First-principles data

| compound | space group | method | volume [Å³ per atom] | measured |
|---|---|---|---|---|
| B12F10H4N10 | P1 | r²SCAN | 11.1 | - |
| Sc2NbVN4 | P-6m2 | r²SCAN+rVV10 | 10.2 | - |
| InPdTb | P-62m | r²SCAN | 21.8 | - |
| MgSiP2 | P-4m2 | r²SCAN | 20.8 | MgSiP2 (I-42d): volume 20.65 Å³/atom (diffraction) |
| InLaSb2 | Cmcm | r²SCAN | 31.6 | - |
| tin telluride | R3m | rev-vdW-DF2 | 32.4 | SnTe (Fm-3m): volume 31.45 Å³/atom (diffraction) |
| Ta2NiH2 | I4cm | r²SCAN | 10.1 | - |
| CuS | F-43m | r²SCAN | 17.2 | CuS (P63/mmc): volume 17.01 Å³/atom (diffraction) |
| OsTi2 | I4/mmm | r²SCAN | 15.3 | - |
| AsGe2Li3Sc3 | P-62m | r²SCAN | 17.5 | - |
| beta-Zn2P2O7 | C2/m | HSE06 | 10.9 | Zn2P2O7 (C2/c): volume 11.02 Å³/atom (350 K, diffraction) |
| copper(I) tetrabromoaluminate | P-42c | r²SCAN | 29.4 | volume 29.04 Å³/atom (293 K, diffraction) |
| yttrium oxyhydroxide | P21/m | r²SCAN+D4 | 10.9 | - |
| Tl3SbO3 | R3m | HSE06 | 23.2 | - |
| CI2La2 | R-3m | r²SCAN+D4 | 32.0 | - |
| Li2CaAu4 | I4/mmm | PBE | 19.1 | - |
| CaAlCH | P4/nmm | r²SCAN | 12.9 | - |
| lithium aluminate | P3m1 | r²SCAN | 8.2 | LiAlO2 (P41212): volume 10.52 Å³/atom (diffraction) |
| 2H-Ge0.5Si0.5 | - | HSE06+D3 | 20.7 | - |
| B5Ru2W | P-6m2 | r²SCAN | 9.4 | - |
| cesium titanium trichloride | P-6m2 | PBE | 28.9 | - |
| Mg3Pd2RhSc3 | P-62m | r²SCAN | 18.9 | - |
| awaruite (FeNi3) | - | r²SCAN | 10.8 | volume 11.14 Å³/atom (diffraction) |
| As3Bi2Rh6 | P-6m2 | PBE | 17.2 | - |